DFT results

Within vdW-DF2, tetragonal UNBr (uranium nitride bromide) in P4/nmm is found to have a volume of 23.3 Å³ per atom. In the lab, UNBr (P4/nmm) shows a volume of 20.61 Å³/atom (diffraction).
B1 neptunium monosulfide (+2.4% equibiaxial strain in (001)) was studied in HSE06+SOC, where its calculated band gap equals 0.00 eV.
Cd5S3SeTe in R3m (at 8 GPa) was studied in WC, where its density of states within about 0.2 eV of the Fermi level equals 0.133 states/eV per atom.
Within DFT-PBEsol, hexagonal TaGe in P6₃/mmc (remark: doubtful) is found to have a mean Fermi velocity of 3.752 10⁵ m/s.